Calculated properties

rhombohedral Mg4AlSb (R-3m), (11-20) slab, 9.4 Å thick film / LDA (remark: doubtful) / mean density of states in a window of roughly ±0.2 eV centred on EF: 0.136 states/eV per atom
HfZrC2 (R-3m), (10-10) surface, 4.7 Å film / PBE (remark: doubtful: it includes the strain energy of another functional's geometry) / E_surf: 3.96 J/m2
Mg3BrCl5, isolated sheet / PBEsol / E_form: -1.88 eV atom⁻¹
orthorhombic ordered Ta0.5Nb0.5P (Imm2), (100) slab, 6.6 Å thick film / PBE / E_surf: 2.39 J/m2
BiSbSeTe2 (R3m) / PBE+D3(BJ) / atomic volume: 30.5 Å3/atom
vacancy-ordered double perovskite Cs2SnI6, (111) slab, 13.9 Å thick film / HSE06@PBE / calculated band-gap energy: 1.20 eV
GaAlS3 (C2/m), (001) surface, 13.5 Å film / AM05 / IP: 6.22 eV
wurtzite HgTe (P63mc) / Stillinger-Weber (force field) / atomic volume: 33.7 Å3/atom [measured: HgTe (F-43m): volume 33.50 Å³/atom (diffraction)]
tetragonal PtNi3Al4 (P4/mmm), (110) slab, 4.1 Å thick film / PBEsol / mean NN distance: 2.452 Å / distance between the top and bottom atomic planes of the slab: 2.198 Å / separation of the closest pair of atoms: 2.430 Å
trigonal ordered AlP0.5As0.5 (P3m1), (11-20) slab, 9.9 Å thick film / r²SCAN / electron affinity χ: 3.82 eV
orthorhombic TiTaSi4 (Amm2) / PBEsol / unit-cell edge length a: 3.572 Å / lattice parameter b: 3.527 Å / lattice constant c: 13.55 Å / theoretical density: 6.634 g/cm^3 / mean NN distance: 2.502 Å / separation of the closest pair of atoms: 2.409 Å
WMoSi4 (Cmmm), (010) surface, 7.9 Å film / PBE / mean density of states in a window of roughly ±0.2 eV centred on EF: 0.494 states/eV per atom
L12 Ag3In (Pm-3m) / PBEsol+D3(BJ) (remark: doubtful: the k-mesh, or the interpolation on it, may be too coarse) / mean density of states in a window of roughly ±0.4 eV centred on EF: 0.301 states/eV per atom
orthorhombic ordered PdGe0.5Si0.5 (Pmc2_1), (010) slab, 18.8 Å thick film / LDA (remark: doubtful: it includes the strain energy of another functional's geometry) / E_surf: 1.97 J/m2
tetragonal CrFeNiCu (P4mm) / PBE / mean density of states in a window of roughly ±0.2 eV centred on EF: 0.983 states/eV per atom / average Fermi velocity: 2.644 10⁵ m/s / spin polarization P close to the Fermi level: -24.38 % / largest single-site spin moment (m_max): 2.273 Bohr magnetons
trigonal Ta2W3C2N3 (P3m1) / r2SCAN+rVV10 / mean density of states in a window of roughly ±0.4 eV centred on EF: 0.161 states/eV per atom